First-principles data

## Cd3Al2SnO8 (space group Cm)
DFT-r2SCAN results
energy of formation: -2.0 eV per atom

## CuIn4 (space group I4/mmm), ε_[001] = +1%, uniaxial
PET-MAD-S 1.6 (machine-learned potential) results
remark: doubtful: it relaxed to a cell whose proportions differ from the given one's by over 8%
energy relative to the unstrained cell: 0.112 meV/atom
uniaxial stress, positive in tension: 0.206 GPa

## Bi2FeAlO6 (space group Pmm2), +2% biaxial strain in the (001) plane
rev-vdW-DF2 results
remark: not the ground state; doubtful
hole mass (harmonic mean over directions): 2.457 m_e

## ZrSi7C8 (space group P3m1)
DFT-r2SCAN results
lowest optical phonon at the zone centre (negative if imaginary): -32.06 cm⁻¹

## W2Se3Te (space group Cm)
optB88-vdW results
volume: 23 Å³ per atom

## anatase TiO2 (space group I4_1/amd), at a pressure of 4 GPa
GFN1-xTB (tight binding) results
volume: 10 Å³ per atom
experimental value: TiO2 (I41/amd) at ambient pressure: volume 11.36 Å³/atom (diffraction)

## rock-salt EuO, ε_[111] = +1%, uniaxial
PBE+U results
largest spin moment on one atom: 6.848 μB
experimental value: unstrained EuO (rock salt, Fm-3m): ordered moment 6.9 μB (for Eu)

## Ga3AlAs4 (space group Cm), +1% biaxial strain in the (001) plane
GFN1-xTB (tight binding) results
lowest optical phonon at the zone centre (negative if imaginary): 46.52 cm⁻¹

## GeSi11 (space group C2), [100], [010] shear strain component = +1.5%
DFT (LDA) results
remark: doubtful
mean electron mass: 0.37 electron masses

## W2Mo2S7Se (space group Pm), -1.5% biaxial strain in the (001) plane, other dimensions held
PBE+D3(BJ) results
remark: doubtful: the k-points may have missed a band edge, or a crossing of bands
mean electron mass: 0.53 electron masses

## ScInAl2N4 (space group I-4)
PET-OMAD-S (machine-learned potential) results
shear modulus (Hill average): 65.27 GPa
Young's modulus (Hill average): 172.9 GPa
elastic constant C11: 222.3 GPa
elastic constant C12: 142.1 GPa
elastic constant C13: 137.3 GPa
elastic constant C33: 204.4 GPa

## TiTe2 (space group Fd-3m)
DFT-PBE results
density of states within about 0.4 eV of the Fermi level: 0.477 states/eV per atom

## Fe9Co7 (space group Pm-3m), -1.6% uniaxial strain along [110]
MACE-MPA-0 (machine-learned potential) results
energy relative to the unstrained cell: 2.757 meV/atom
uniaxial stress, positive in tension: -4.661 GPa

## NaMg14V (space group P-6m2), +1.6% (0001) biaxial strain
DFT-PBEsol results
density of states within about 0.4 eV of the Fermi level: 0.532 states/eV per atom
spin polarisation near the Fermi level: 11.72 %
largest spin moment on one atom: 2.563 μB
energy relative to the unstrained cell: 2.875 meV/atom
mean in-plane stress, positive in tension: 1.266 GPa

## TiNb4C2N3 (space group R-3m), at a pressure of 5 GPa
DFT (LDA) results
theoretical band gap: 0.0 eV

## PbCdTe2 (space group Pmn21)
rSCAN results
theoretical band gap: 0.8 eV